{"formula": "orthorhombic NbScSe2Te2", "sg": "Pmn21, no. 31", "case": "ultrathin sheet, 2 layers", "xc": "PBE+D3(BJ)", "remark": "doubtful", "vacuum work function [eV]": 5.05}
{"formula": "tetragonal antimony oxysulfide (Sb2OS2)", "sg": "P4/nmm, no. 129", "case": "ultrathin sheet, 2 layers", "xc": "revPBE+D3(BJ)", "E_vac − E_CBM [eV]": 4.26}
{"formula": "tetragonal Al2NiCo", "sg": "P4/mmm, no. 123", "case": "Zn on the Ni site (Zn_Ni), 1 in 8", "xc": "GGA-PBE", "density of states within about 0.4 eV of the Fermi energy [states/eV per atom]": 0.526, "spin polarization near EF [%]": -4.71, "max. atomic spin moment ms [μ_B]": 0.547}
{"formula": "(111) fluorite-type In2Au surface", "case": "15.5 Å film", "xc": "GGA-PBE", "calculated VBM–CBM gap [eV]": 0.00, "observed": "bulk In2Au (Fm-3m): band gap = 0 eV (a metal, no gap)"}
{"formula": "rhombohedral Al3Pb2SrGe3H3", "sg": "R3, no. 146", "xc": "PET-MAD-S 1.6 (machine-learned potential)", "Debye temperature from elastic wave velocities [K]": 259.8}
{"formula": "ReHf2S3Se3", "case": "ultrathin sheet", "xc": "GGA-PBE", "heat of formation [eV atom⁻¹]": -0.98}
{"formula": "HfMg", "sg": "P-6m2", "case": "(11-20) surface, 4.6 Å film", "xc": "GGA-PBE", "vacuum work function [eV]": 3.46}
{"formula": "SnReS4", "sg": "P-6m2", "case": "Br substituting for S (next to 3 Re), 1 in 16", "xc": "MACE-MPA-0 (machine-learned potential)", "remark": "doubtful: it includes the strain energy of another functional's geometry", "ΔE_sub [eV]": 0.32}
{"formula": "cubic strontium (Sr)", "sg": "Fm-3m, no. 225", "case": "substitutional La dopant (La_Sr), 12.5% La", "xc": "GGA-PBE", "remark": "doubtful", "net magnetic moment of the simulation cell (spin only) [μ_B]": 1.094}
{"formula": "trigonal PbSn2SeTe2", "sg": "P3m1, no. 156", "case": "neutral Sn vacancy (V_Sn) (next to 6 Te), 24-atom cell, from the pure elements", "xc": "GGA-PBEsol", "defect formation energy [eV]": 1.05}
{"formula": "orthorhombic Sn8CdAu", "sg": "C222, no. 21", "xc": "MACE-MPA-0 (machine-learned potential)", "remark": "without LO-TO splitting", "highest Γ-point phonon frequency [cm-1]": 124}
{"formula": "manganese titanate-II", "case": "Ag on the Mn site (Ag_Mn), 1 in 8", "xc": "rev-vdW-DF2", "net magnetic moment of the simulation cell (spin only) [μ_B]": 4, "max. atomic spin moment ms [μ_B]": 4.151}
{"formula": "rhombohedral ordered In1.5Al0.5S3", "sg": "R3, no. 146", "case": "Sn on the In site (Sn_In) (site 1 of 3), 1 in 9", "xc": "r²SCAN", "a-axis lattice constant [Å]": 6.479, "lattice constant c [Å]": 17.43, "doped-site bond distance d_avg, averaged over the 6 nearest neighbours [Å]": 2.697, "ΔV_atom/V_atom [%]": 0.948}
{"formula": "trigonal SnZrS4", "sg": "P-3m1, no. 164", "case": "vanadium on the Zr site, 1 in 4", "xc": "r2SCAN+D3(BJ)", "a-axis lattice constant [Å]": 3.626, "lattice constant c [Å]": 11.71, "doped-site bond distance d_avg, averaged over the 6 nearest neighbours [Å]": 2.432, "ΔV_atom/V_atom [%]": -2.647}
{"formula": "trigonal SnMoSi", "sg": "P3212, no. 153", "xc": "HSE03", "calculated minimum direct band gap [eV]": 0.748}
{"formula": "(010) monoclinic BiSb3Se2Te4 surface", "sg": "Cm, no. 8", "case": "8.4 Å film", "xc": "GGA-PBE", "E_vac − E_CBM [eV]": 3.97}